| Compound | Symmetry | System | expt. | Theory | Remark | Result |
|---|---|---|---|---|---|---|
| 1T-TiSe2 | P-3m1 | +2.4% uniaxial strain along [1-100] | unstrained TiSe2 (1T, normal (undistorted) phase, P-3m1): band gap = 0.08 eV (single crystal, ARPES) | rVV10 | - | calculated band gap Eg 0.00 eV |
| silver aluminum telluride | #122 | +1.6% strain along [110], no Poisson relaxation | - | DFT (PBEsol) | doubtful | static dielectric constant κ 11.0 |
| inverse perovskite SnCa3O | - | biaxial ε∥ = +1.5%, (110) plane | - | PET-OMat-S+D3(BJ) (machine-learned potential) | without LO-TO splitting | highest Γ-point phonon frequency 296 cm^-1 |
| VZrSe2Te2 | #10 | - | - | r2SCAN+rVV10+SOC | - | magnetization M 0.22 μB/atom |
| digallium pentatelluride | #87 | +2.25% [100] uniaxial strain | Ga2Te5 (I4/m): smallest direct gap = 1.36 eV (film, optical absorption corrected for scattering) | TASK | - | calculated Eg (direct) 1.882 eV |
| MgScRh | I4mm | - | - | PET-OMat-S (machine-learned potential) | - | B0 73 GPa |
| ordered Ta0.5Nb0.5Mo | #216 | - | - | SevenNet-l3i5 (machine-learned potential) | - | Hill shear modulus 27.94 GPa; polycrystalline Young's modulus (Hill) 80.55 GPa; total energy with respect to the P4/mmm structure 110.2 meV atom⁻¹; isotropic Poisson ratio (VRH) 0.441; polycrystalline longitudinal elastic wave velocity vl 4.817 km s⁻¹; transverse acoustic velocity vT in polycrystalline form 1.562 km s⁻¹ |
| Mn-Pt compound MnPt5 | #65 | biaxial ε∥ = -1%, (010) plane | - | hybrid DFT (HSE06) | - | volume per atom 15.0 Å³/atom |
| ordered InSe0.75S0.25 | #160 | +0.5% [11-20] uniaxial strain | - | r2SCAN+D3(BJ) | - | volume per atom 28.8 Å³/atom |
| Co-Cu-Al compound CoCu2Al3 | #12 | - | - | MACE-MPA-0 (machine-learned potential) | - | volume per atom 12.5 Å³/atom |
| Ge4Se2STe | #65 | - | - | SevenNet-l3i5 (machine-learned potential) | without LO-TO splitting | highest Γ-point phonon frequency 182 cm^-1 |
| chromium hafnium arsenide CrHfAs2 | #164 | - | - | hybrid DFT (HSE06) | - | formation energy -0.80 eV/atom |
| α-nickel(II) sulfide | #194 | - | bulk modulus = 156 GPa (NiAs type, isothermal, powder XRD) | DFT (PBEsol) | - | B0 160 GPa |
| ordered K2S0.5Se0.5 | #123 | - | - | DFT (PBEsol) | - | lowest ω_opt(Γ) (< 0 if imaginary) 75.62 cm^-1; average high-frequency dielectric constant 3.267; κL along the c axis at 300 K 2.073 W/m-K; average lattice thermal conductivity of the isotopically pure crystal at 300 K 2.255 W/m-K; isotropically averaged refractive index n(λ → ∞) 1.807; optical birefringence (extraordinary minus ordinary) 0.000 |
| barium copper aluminum sulfide BaCu2AlS4 | #121 | - | - | vdW-DF-C09 | - | volume per atom 20.6 Å³/atom |
| Rb-Zn compound RbZn5 | #191 | - | - | DFT (PBEsol) | - | volume per atom 19.5 Å³/atom |